First-principles data

Q: What does PBEsol give for the Cd4HgS4Te(010) surface (Cm, #8) (6.3 Å film)?
A: The ionization potential is 5.6 eV.

Q: What does PBEsol give for CsTlK2S2 (Pmn21)?
A: The heat of formation is -0.9 eV/atom.

Task: estimate the BEEF-vdW result for a hafnium dopant on a zirconium site (Hf_Zr) in YZr3N4 (Pm-3m, #221) (1 in 12).
Answer: substitution energy 0.0 eV

Q: What does r²SCAN give for the MgCd3S3Se(11-20) surface (P3m1, #156) (10.4 Å film)?
A: The specific surface energy is 0.4 J m-2.

Task: estimate the rev-vdW-DF2 result for a sheet of Sn3S4Se2 (C2/m) (2 layers).
Answer: orientationally averaged effective hole mass (harmonic average) 0.366 mₑ

Q: What does HISS give for the NiAl5(110) surface (P4/mmm, #123) (3.9 Å film) (remark: doubtful)?
A: The near-Fermi-level density of states (DOS, window half-width ≈ 0.2 eV) is 0.312 states/eV per atom.

Q: What does PBEsol give for a calcium dopant on a scandium site (Ca_Sc) in Sc2CdSe4 (I41/amd, #141) (1 in 8)?
A: The substitution energy is 1.2 eV.

Q: What does rVV10 give for a bismuth dopant on a tellurium site (Bi_Te) (site 2 of 4) in Mo3VTe8 (Pmm2, #25) (1 in 16)?
A: The a is 3.621 Å, the unit cell dimension b is 13.83 Å, the cell length c is 6.301 Å, the average distance from the dopant site to its 3 nearest neighbors is 2.904 Å and the lattice volume change on a per-atom basis is -0.541 %.

Q: What does r²SCAN give for an indium dopant on a silicon site (In_Si) in γ-YDS (P21/c, #14) (1 in 8)?
A: The substitution energy is 7.8 eV.

Q: What does LAK give for BaSrSi (Pnma, #62)?
A: The orientationally averaged effective hole mass (harmonic average) is 0.226 mₑ.

Task: estimate the HSE06 result for Ga2PAs (Pmc21).
Answer: calculated bandgap 1.8 eV
As measured, Ga2PAs (alloy, F-43m) has a band gap of 2.0 eV (300 K).

Task: estimate the LDA result for a sodium dopant on a hafnium site (Na_Hf) in dihafnium silicide (I4/mcm, #140) (1 in 16).
Answer: near-Fermi-level density of states (DOS, window half-width ≈ 0.4 eV) 0.638 states/eV per atom

Task: estimate the r2SCAN-L result for BaGa (P63/mmc, #194).
Answer: near-Fermi-level density of states (DOS, window half-width ≈ 0.4 eV) 0.923 states/eV per atom

Task: estimate the HSE06 result for a silver dopant on a palladium site (Ag_Pd) in Ca6Pd2Ge (P31m, #157) (1 in 6).
Answer: near-Fermi-level density of states (DOS, window half-width ≈ 0.4 eV) 0.460 states/eV per atom

Q: What does LDA give for AgAl3As2Se2 (P-4m2)?
A: The calculated widest gap in the density of states around EF is 0.948 eV and the calculated HOMO-LUMO energy gap ΔEHL is 0.948 eV.

Q: What does PBEsol give for CoPt4Pd (P4/mmm, #123) (remark: without LO-TO splitting)?
A: The highest Γ-point phonon frequency is 250 1/cm.